First-principles data

PBEsol run on Ag2CuNTe4 (P-42c) finished: volume = 25 Å³ per atom
PET-MAD-S 1.6 (machine-learned potential) run on TaAsP (P2/c), uniaxially strained by +1.6% along [010] finished: volume = 17 Å³ per atom
r²SCAN+D3(BJ)-ATM run on ZnGaAsS (R3m), (0001) in-plane biaxial strain of +1.6% finished: volume = 22 Å³ per atom
r²SCAN+rVV10 run on CO2 (carbon dioxide) (Pbcn) (remark: doubtful) finished: volume = 14 Å³ per atom; vs experimental value: CO2 (Pa-3): volume = 14.82 Å³/atom (150 K, diffraction)